Simulation summary

formula, space group, measured, method, V/N [Å^3/atom]
Ce8MnS17 (cerium manganese sulfide), "C2/m, no. 12", -, r2SCAN, 22.7
lanthanum oxyfluoride, "Pnma, no. 62", LaOF (R-3m): volume = 15.96 Å³/atom (diffraction), r2SCAN, 15.9
copper(II) hexafluorotitanate, "P-1, no. 2", -, r2SCAN, 12.6
ScNi2B4 (scandium nickel boride), "Immm, no. 71", -, r2SCAN, 8.8
Li2ZrWN4, Pmn21, -, r2SCAN, 12.1
intermetallic Sc5Ga2Al, "I4/mcm, no. 140", -, r2SCAN, 21.3
intermetallic Sr3Pd4Sn4, "Immm, no. 71", -, r2SCAN, 25.9
Sr3GaTi2O9 (strontium gallium titanium oxide), "P-3m1, no. 164", -, r2SCAN, 11.9
Rh4Zn3Sn, R-3m, -, r2SCAN, 14.1
intermetallic TaWAl6, "P4/mmm, no. 123", -, r2SCAN, 15.3
lithium holmium fluoride, "I4_1/a, no. 88", -, r2SCAN, 11.7
LiTlPuSe3, Cmcm, -, r2SCAN+rVV10, 26.3
antimony thiophosphate, "P-1, no. 2", "volume = 25.58 Å³/atom (293 K, diffraction)", r2SCAN+rVV10, 25.6
CsPbNbS4 (cesium lead niobium sulfide), "P2_1/m, no. 11", -, r2SCAN+rVV10, 30.9
intermetallic Hf5Zn4In, "P4/mmm, no. 123", -, r2SCAN, 18.4
La6AsP5, "C2/m, no. 12", -, r2SCAN+rVV10, 28.0
intermetallic HoPt3, "Pm-3m, no. 221", volume = 16.71 Å³/atom (diffraction), r2SCAN, 16.9
CaEuNCl, "R3m, no. 160", -, r2SCAN, 20.0
Au2Al2Se3S, C2, -, r2SCAN, 23.6
BaCuAuGe2, I-4m2, -, r2SCAN, 21.5
Ti5Fe7, P-3m1, -, r2SCAN, 13.6
RaTiSi3O9, "P-6c2, no. 188", -, r2SCAN, 13.7
intermetallic LaNb6Sn6, "P6/mmm, no. 191", -, r2SCAN, 21.8
BaMg2F8 (barium magnesium fluoride), "C2/m, no. 12", -, r2SCAN, 12.2
intermetallic Ca2Rh3Pt, "R-3m, no. 166", -, r2SCAN, 17.8
intermetallic La6Rh3Cu, "P2_1/m, no. 11", -, r2SCAN, 29.4
Ti4SiAsN2, "P-6m2, no. 187", -, r2SCAN, 12.6
Y3RuPt2In2Sn, "Amm2, no. 38", -, r2SCAN, 21.4
Y3Ag4In2, C2/m, -, r2SCAN, 23.1
V5RhGe2 (vanadium rhodium germanide), "P-4m2, no. 115", -, r2SCAN, 13.2
Rb2Co(SeO4)2·6H2O, "P2_1/c, no. 14", "volume = 11.69 Å³/atom (293 K, diffraction)", r2SCAN+U, 11.6
CsPbBeCl5 (cesium lead beryllium chloride), "C2/c, no. 15", -, r2SCAN+rVV10, 30.6